Simulation summary

Compound & Space group & Case & measured & Functional & Cell volume per atom [Å³ per atom] \\
\hline
Pd & - & - & volume 14.71 Å³/atom (diffraction) & GFN1-xTB (tight binding) & 15.8 \\
rock-salt PbTe & Fm-3m & +1.2% uniaxial strain along [111] & unstrained PbTe (Fm-3m): volume 29.18 Å³/atom (diffraction) & r2SCAN+rVV10 & 34.4 \\
W2NiAl3 & R-3m & - & - & DFT-LDA & 13.3 \\
BaSrMg4Ag6 & P6/mmm, hexagonal & - & - & PET-OMat-S (machine-learned potential) & 24.0 \\